Simulation summary

Cu2ZnSnS4 (I-4) by rev-vdW-DF2 → volume 20.5 Å³/atom; vs experimental value: volume 20.02 Å³/atom (293 K, diffraction)
Ba2N (R-3m) by PBEsol → volume 33.6 Å³/atom; vs experimental value: volume 35.03 Å³/atom (293 K, diffraction)
Ti3ZrBa4O12 (Im-3m) by PBEsol → volume 13.0 Å³/atom
HgZnSSe (R3m) by PBEsol → volume 23.8 Å³/atom